{"formula": "monoclinic Ni1 Pt1 Si2 Ti2", "sg": "P2_1/m, no. 11", "case": "(0 1 0) surface, 7.4 Å thick film", "xc": "DFT-PBEsol", "calculated energy band gap [eV]": 0.00}
{"formula": "3R-InSe", "case": "2D sheet, 1-layer slab", "xc": "HSE06@PBE", "calculated energy band gap [eV]": 2.31, "measured": "InSe (gamma, layered, R3m): optical gap 1.9 eV (few layers, 2 layers, photoluminescence)"}
{"formula": "tetragonal Ir1 Pt4", "sg": "I4/m, no. 87", "xc": "DFT (LDA)", "calculated energy band gap [eV]": 0.00}
{"formula": "orthorhombic C5 Hf2 Ta3", "sg": "Immm, no. 71", "xc": "DFT-PBE", "calculated energy band gap [eV]": 0.00}